SnGeO4 [I41md, tetragonal]
functional: GGA-PBEsol
E_f: -1.74 eV atom⁻¹

Si7C4Ge3 [R3m, rhombohedral]
functional: PET-OMat-S (machine-learned potential)
E_f: 0.29 eV atom⁻¹

L12 LaPb3 [Pm-3m]
functional: WC
remark: doubtful: it includes the strain energy of another functional's geometry
E_f: -0.49 eV atom⁻¹
measured: formation enthalpy = -0.5941 eV/atom (300 K, direct isoperibol calorimetry)

InGa4Sb5 [R3m]
functional: GGA-PBEsol
E_f: -0.09 eV atom⁻¹

MgCdZnO3 [Cm]
functional: GGA-PBE
remark: doubtful: it includes the strain energy of another functional's geometry
E_f: -1.66 eV atom⁻¹

VBiS2Se2 [Pm, monoclinic]
functional: LDA
remark: doubtful: it includes the strain energy of another functional's geometry
E_f: -0.48 eV atom⁻¹

Nb2Hf4TiTaSi8 [Cmmm, orthorhombic]
functional: r²SCAN
E_f: -0.39 eV atom⁻¹

Al2GaInO6 [R3, rhombohedral]
functional: r²SCAN
remark: doubtful: it includes the strain energy of another functional's geometry
E_f: -2.56 eV atom⁻¹